compound  symmetry  system  theory  result  measured
VW2NbS8  P3m1  +2.25% biaxial strain in the (0001) plane  vdW-DF2  largest spin moment on one atom 0.878 μB  -
Fe3 Ga1 O6  R3  (0001) plane strained biaxially by +1%  DFT-PBEsol  largest spin moment on one atom 4.002 μB  -
Cr3 Li1 Lu1 O8  P3m1  -  PBE+U  largest spin moment on one atom 2.220 μB  -
Ba2 Co1 F10 Mg2  C2/m  -  DFT (r2SCAN)  largest spin moment on one atom 2.770 μB  -
Na4IrO4  I4/m  -3.6% uniaxial strain along [110]  hybrid DFT (HSE06)  largest spin moment on one atom 1.738 μB  -
cubic SrRuO3  Pm-3m  -  hybrid DFT (HSE06)  largest spin moment on one atom 1.131 μB  SrRuO3 (Pnma): ordered moment = 1.4 μB (for Ru, neutron powder diffraction)
Ga1 Mn2 Pb2  P4/m  -  DFT-PBE  largest spin moment on one atom 3.570 μB  -
alpha-BiFeO3  -  (0001) plane strained biaxially by +1.5%  DFT-PBEsol  largest spin moment on one atom 3.631 μB; energy relative to the unstrained cell 4.754 meV/atom; mean in-plane stress, positive in tension 4.435 GPa  unstrained BiFeO3 (R3c): ordered moment = 3.8 μB (for Fe, approximate)